## AuAs3 [Pmm2]
r²SCAN results
real relative permittivity (n² − k²) at 633 nm: -6.1
dielectric loss factor ε″ at 633 nm wavelength: 22

## BaRhAgSn2 [I-4m2]
r²SCAN results
DOS at the Fermi level: 0.72 per eV per atom

## LaH2I [No. 166]
r2SCAN+rVV10 results
conduction-band effective mass: 2.00 mₑ

## wurtzite HgTe [No. 186]
HSE results
theoretical band gap in the presence of spin-orbit coupling: 0.00 eV
measured: HgTe (F-43m): band gap = 0 eV (a semimetal, at an unstated temperature)

## ordered W0.25Mo0.75Cr [No. 47]
r²SCAN results
reflectivity at 450 nm: 58 %
reflectivity at 550 nm: 61 %
reflectivity at 633 nm: 60 %
reflectivity at 650 nm: 60 %

## double perovskite LiSr2ReO6 [No. 87]
r2SCAN shifted to the HSE06 gap results
refractive index n (λ → ∞): 2.22
electronic contribution to the dielectric constant: 4.93
n(589 nm): 2.34
birefringence Δn at long wavelengths: 0.003
birefringence at 589 nm: 0.006
Abbe coefficient: 13

## La2CuPtO6 [P21/c]
r2SCAN+U results
mean combined spin moment of each Cu atom and the polarization it induces: 1 Bohr magnetons

## Ba3SrY8Cu4O20 [No. 6]
r2SCAN+U results
electric field gradient Vzz at Sr: 6.63 ×10²¹ V/m²
quadrupole asymmetry parameter for strontium: 0.61
absolute value of the nuclear quadrupole coupling constant of strontium: 48.9 MHz
maximum strontium nuclear quadrupole resonance (NQR) frequency: 7.90 MHz

## CsCuGaF6 [No. 74]
r²SCAN results
separation of the two highest valence bands in the VBM spin channel: 0.66 eV

## La3AuIn3 [No. 12]
r²SCAN results
ρλ figure of merit along the worst transport axis: 65.0 ×10⁻¹⁶ Ω m²

## Cr2Pt9In [P4/mmm]
r²SCAN results
Cr 3d electron count per atom (filled states): 4.9
occupied Cr 3d band center relative to the Fermi level: -2.09 eV
Pt 5d electron count per atom (filled states): 9.0
occupied Pt 5d band center relative to the Fermi level: -3.51 eV
In 5s electron count per atom (filled states): 1.2
occupied In 5s band center relative to the Fermi level: -6.66 eV

## V5Mo4Ru [No. 123]
r²SCAN results
average QTAIM atomic volume of V: 10.4 Å^3
average QTAIM atomic volume of Mo: 17.6 Å^3
average QTAIM atomic volume of Ru: 18.5 Å^3